Ni4SiGe3 (Pm), +1% biaxial strain in the (001) plane
functional: r²SCAN
volume: 13.1 Å³/atom

Sn2Pt2S7Se (P3m1), (0001) in-plane biaxial strain of -0.75%
functional: PBE+D3(BJ)
mean electron effective mass: 0.40 m_e

Co3C (Pnma)
functional: r²SCAN
formation energy: 0.17 eV/atom
experiment: formation enthalpy 16.511 kJ/mol, or 0.042781 eV/atom (298 K)

Zn3Se2Te (P-3m1)
functional: PET-OMat-S (machine-learned potential)
remark: without LO-TO splitting
highest zone-center phonon frequency: 158 cm-1

HfTi3Si2Ge2 (Pm)
functional: LDA
density of states within about 0.2 eV of the Fermi level: 0.300 states/eV per atom

Hg2SSe (P-4m2), +1% uniaxial strain along [001]
functional: PBEsol
lowest optical phonon at the zone centre (negative if imaginary): 18.63 cm⁻¹

AuAlTeSe (Pmm2), at 6 GPa
functional: r²SCAN+D3(BJ)
volume: 21.7 Å³/atom

LiVO2 (R-3m), uniaxial strain ∥ [0001]: -3%
functional: PET-OMAD-S (machine-learned potential)
volume: 8.0 Å³/atom

ThCo5 (P6/mmm)
functional: PBEsol
formation energy: -0.13 eV/atom
experiment: formation enthalpy -102 kJ/mol (high-temperature direct synthesis calorimetry)

Na4AsBr (I4/mmm)
functional: PBE
volume: 29.0 Å³/atom

SrSc2HfO6 (R32)
functional: PBE
density: 5.783 g/cm³
mean distance to the nearest neighbour: 2.052 Å
lattice constant a: 5.673 Å
lattice constant c: 13.97 Å
mean distance from the Hf site to its 3 nearest neighbours: 1.990 Å

KTlAl2F8 (Cmmm), (001) in-plane biaxial strain of -1%
functional: revPBE
calculated band gap: 5.28 eV

ZnGa2Se4 (Ama2), (001) in-plane biaxial strain of +1%
functional: PBEsol
energy relative to the unstrained cell: 0.609 meV/atom
mean in-plane stress, positive in tension: 0.610 GPa

PbGe2Te3 (P-3m1)
functional: PET-MAD-S 1.6 (machine-learned potential)
bulk modulus: 44 GPa

ordered CdS0.875Se0.125 (P3m1)
functional: LDA
calculated band gap: 0.61 eV

zincblende ZnS, (111) in-plane biaxial strain of +1%
functional: PBE
lowest optical phonon at the zone centre (negative if imaginary): 251.6 cm⁻¹
mean electronic relative permittivity: 5.940
long-wavelength refractive index (mean over directions): 2.437
experiment: unstrained ZnS (F-43m): electronic permittivity 5.13; unstrained ZnS (β, cubic, F-43m): refractive index 2.368 (single crystal, at 589 nm)

MnSO4 (Cmcm), spins ferromagnetic
functional: r²SCAN
remark: doubtful
lattice constant c: 6.780 Å
experiment: MnSO4 (Cmcm): a = 5.267, b = 8.046, c = 6.848 Å (diffraction, on the paper's own axes)

In3GaP4 (P-43m), -3% uniaxial strain along [110]
functional: PBE
energy relative to the unstrained cell: 6.896 meV/atom
uniaxial stress, positive in tension: -2.953 GPa

ordered Hf0.6Zr0.4N (R-3m), (0001) in-plane biaxial strain of +2%
functional: PBE
strain normal to the (0001) plane: -1.652 %

IrNiGeSi (Pm), lattice parameters set to CoNiGeSi values
functional: LDA
density of states within about 0.2 eV of the Fermi level: 0.368 states/eV per atom

t-HfO2
functional: GW (G0W0@PBE)
calculated smallest direct gap: 6.448 eV
experiment: HfO2 (phase not stated): smallest direct gap 5.9 eV

B1 LiCl, (111) in-plane biaxial strain of +3%
functional: LDA
energy relative to the unstrained cell: 6.958 meV/atom
mean in-plane stress, positive in tension: 2.314 GPa

CdHgSTe (P3m1), -1% biaxial strain in the (0001) plane
functional: vdW-DF-C09
volume: 29.6 Å³/atom

Ca2SnGeF8 (P4mm)
functional: LDA
mean electron effective mass: 0.73 m_e

SnGeSeTe (R3m)
functional: PBE
hole mass (harmonic mean over directions): 0.168 m_e
shear modulus (Hill average): 20.94 GPa
Young's modulus (Hill average): 51.58 GPa
elastic constant C11: 78.47 GPa
elastic constant C12: 19.71 GPa

Ag3Au5 (I4/mmm), (110) in-plane biaxial strain of +2%
functional: PBEsol
remark: doubtful: the k-mesh, or the interpolation on it, may be too coarse
density of states within about 0.2 eV of the Fermi level: 0.264 states/eV per atom

Sr2ZrHfO6 (Pmm2)
functional: vdW-DF-C09
calculated smallest direct gap: 3.771 eV

RuNbO4 (Cmmm)
functional: SevenNet-0 (machine-learned potential)
volume: 11.6 Å³/atom

LaYO3 (P3m1), -2% uniaxial strain along [0001]
functional: PBEsol
remark: doubtful
hole mass (harmonic mean over directions): 3.342 m_e

Zr2Si3C5 (R3m)
functional: revTPSS
hole mass (harmonic mean over directions): 1.607 m_e

PbGe7 (P3m1), uniaxial strain ∥ [1-100]: +3.6%
functional: PBE
remark: doubtful
energy relative to the unstrained cell: 8.501 meV/atom

CdPbS2 (P-4m2)
functional: r²SCAN
remark: without LO-TO splitting
highest zone-center phonon frequency: 262 cm-1